First-principles data

InAl3Sb4 (P-43m), at 2 GPa; DFT (r2SCAN); average volume per atom 29.8 Å³ per atom
MoB4 (P63/mmc); HISS+SOC; average volume per atom 8.0 Å³ per atom
La2Au (Fm-3m); DFT (r2SCAN) (remark: doubtful); mean carrier speed at the Fermi energy 3.062 10⁵ m/s
CoAl4 (R-3m); DFT (PBEsol); minimum optical phonon frequency ω_min at the Γ point (imaginary modes negative) 92.27 cm^-1
AlV3 (P4/mmm), -2.4% (100) biaxial strain; DFT (PBEsol); density of states within about 0.2 eV of the Fermi energy 0.779 states/eV per atom; mean carrier speed at the Fermi energy 2.651 10⁵ m/s; strain energy 13.48 meV/atom; avg. in-plane stress (+ = tension) -6.582 GPa
LiF (P63/mmc); DFT-LDA (remark: without LO-TO splitting); highest Γ-point phonon frequency 475 cm^-1 [measured: LiF (Fm-3m): highest zone-centre phonon = 305.2 cm⁻¹]
Al2In3P2Sb3 (R3m); PET-OMat-S (machine-learned potential); average volume per atom 29.7 Å³ per atom
TaWRu4Pt2 (I4/mmm); DFT (PBEsol); density of states within about 0.2 eV of the Fermi energy 0.581 states/eV per atom; Hill shear modulus 197.4 GPa; VRH Young's modulus 492.6 GPa; elastic stiffness c11 602.5 GPa; elastic stiffness c12 131.7 GPa; elastic stiffness c13 244.6 GPa
Zn2MgAs2 (P-3m1); DFT (r2SCAN); conduction-band effective mass 0.18 m_e
dhcp palladium, +0.8% [11-20] uniaxial strain; GFN1-xTB (tight binding); strain energy -0.100 meV/atom; tension-positive uniaxial stress 0.143 GPa
cubic strontium dichloride, -2.4% [110] uniaxial strain; MACE-MPA-0+D3(BJ) (machine-learned potential); strain energy 1.669 meV/atom; tension-positive uniaxial stress -0.778 GPa
ZnHgS2 (Pmn21); hybrid DFT (HSE06); calculated band gap Eg 1.50 eV
ZrIn3Y3Te8 (R-3m); DFT (PBEsol); Hill shear modulus 21.86 GPa; VRH Young's modulus 51.99 GPa; elastic stiffness c11 57.12 GPa; elastic stiffness c12 12.07 GPa; elastic stiffness c13 15.72 GPa; elastic stiffness c33 49.86 GPa
spinel V2MgO4; DFT (r2SCAN) (remark: not the ground state); length of lattice vector a 8.391 Å; ρ_calc 4.277 g cm⁻³; mean NN distance 1.975 Å; minimum first-shell coordination distance d_min of Mg 1.957 Å; maximum first-shell bond length around magnesium 1.957 Å [measured: a = 8.395 Å (powder XRD), density = 4.31 g/cm³ (magnesiocoulsonite)]
ZrSc2O (P63/mmc); DFT (PBEsol); elastic stiffness c33 208.8 GPa; elastic stiffness c44 42.28 GPa; ν_VRH 0.267; longitudinal acoustic velocity (polycrystalline average) 6.179 km/s; polycrystalline shear wave velocity 3.486 km/s; Debye temperature ΘD from the average sound velocity 450.8 K
NbTa (Cmmm); LDA (VWN); density of states within about 0.2 eV of the Fermi energy 1.424 states/eV per atom; mean carrier speed at the Fermi energy 5.375 10⁵ m/s
TiSe2Cl2 (P-1); r²SCAN+D3(BJ); minimum optical phonon frequency ω_min at the Γ point (imaginary modes negative) 68.82 cm^-1
IrGe (P213); DFT (PBEsol); compression modulus 229 GPa
CrRu2Ga (Fm-3m); PET-OMat-S (machine-learned potential); minimum optical phonon frequency ω_min at the Γ point (imaginary modes negative) 153.5 cm^-1
MgBa2B2O6 (R-3m); PET-OMAD-S (machine-learned potential); κl,avg (300 K) 2.616 W m⁻¹ K⁻¹; lattice thermal conductivity perpendicular to the c axis at room temperature 2.873 W m⁻¹ K⁻¹; lattice contribution to the c-axis thermal conductivity at room temperature 2.103 W m⁻¹ K⁻¹; κl,avg (300 K, no isotope scattering) 2.630 W m⁻¹ K⁻¹
GaAlY2O6 (P21/c); HISS; orientationally averaged effective hole mass (harmonic average) 1.155 m_e; largest normal-mode wavenumber at the simulation cell's Brillouin-zone center 740.0 cm^-1; energy of mixing ΔE_mix (reference states: YGaO3 and YAlO3, both in space group Pnma) 3.635 meV/atom
CaTi2O4-type magnesium aluminium oxide, +1% [001] uniaxial strain; MACE-MPA-0 (machine-learned potential); strain energy 0.925 meV/atom; tension-positive uniaxial stress 3.338 GPa
LiSrP (P-6m2); DFT (r2SCAN); E_f -1.07 eV per atom
TiV3O6 (R3); DFT (r2SCAN) (remark: doubtful: the gap is so narrow that the bands may be crossed or inverted); calculated band gap Eg 0.12 eV